Simulation summary

## trigonal MoTaS₃Te (No. 156), biaxially strained by +2% in the (0001) plane
rVV10 results
volume: 21.7 Å³/atom

## tetragonal BaLi₂SiS₄ (No. 121)
PET-MAD-S 1.6 (machine-learned potential) results
elastic constant C44: 23.33 GPa
Poisson's ratio (Hill average): 0.270
longitudinal speed of sound in a polycrystal: 5.145 km/s
transverse speed of sound in a polycrystal: 2.888 km/s
elastic Debye temperature: 341.9 K

## Ti8LiPtCu2 (C2/m)
MACE-MPA-0 (machine-learned potential) results
transverse speed of sound in a polycrystal: 2.864 km/s
elastic Debye temperature: 383.1 K

## Nb2Zn (I4/mcm)
PET-OMat-S (machine-learned potential) results
elastic constant C44: 87.99 GPa
Poisson's ratio (Hill average): 0.311
longitudinal speed of sound in a polycrystal: 5.441 km/s
transverse speed of sound in a polycrystal: 2.851 km/s
elastic Debye temperature: 368.3 K

## cubic AlMnTe (No. 216), keeping the MnRhTe lattice
DFT-LDA results
density of states within about 0.2 eV of the Fermi level: 1.034 states/eV per atom
mean Fermi velocity: 3.345 10⁵ m/s
spin polarisation near the Fermi level: -54.84 %
largest spin moment on one atom: 2.775 μB

## L12 SnNi₃ (No. 221), uniaxial ε_[001] = +1.6%, ε⊥ = 0
HISS results
remark: without LO-TO splitting
top optical phonon: 256 cm-1

## Ba4Zr3PbO12 (Im-3m)
DFT (PBEsol) results
energy of formation: -2.98 eV/atom

## monoclinic NiZr₂Si (No. 11)
MACE-MPA-0 (machine-learned potential) results
shear modulus (Hill average): 46.11 GPa
Young's modulus (Hill average): 123.2 GPa
Poisson's ratio (Hill average): 0.336
longitudinal speed of sound in a polycrystal: 5.402 km/s
transverse speed of sound in a polycrystal: 2.688 km/s
elastic Debye temperature: 345.8 K

## tetragonal Zr₂HfScN (No. 123)
HSE06 hybrid DFT results
remark: doubtful: it includes the strain energy of another functional's geometry
energy of formation: -0.73 eV/atom

## orthorhombic MgZr₃ (No. 47)
r2SCAN-L results
density of states within about 0.2 eV of the Fermi level: 1.065 states/eV per atom

## rhombohedral CaMgS₂ (No. 166)
PET-OMat-S (machine-learned potential) results
energy of formation: -1.77 eV/atom

## Hf2Ge (I4/mcm), +4.5% uniaxial strain along [100], other dimensions held
r2SCAN+SOC results
calculated band gap: 0.00 eV
measured: unstrained Hf2Ge (I4/mcm): band gap 0 eV (metallic, no gap)